Simulation summary

* D019 Fe3Ge (P6_3/mmc), uniaxial [0001] strain of +2.4%: r2SCAN-L magnetic moment per atom 1.7 μB per atom [measured: unstrained Fe3Ge (hexagonal DO19, P63/mmc): saturation moment per atom 1.637 μB (5 K, VSM magnetometry)]
* CuMnO2 (P-1), uniaxial [100] strain of +2%: MS0 magnetic moment per atom 0.0 μB per atom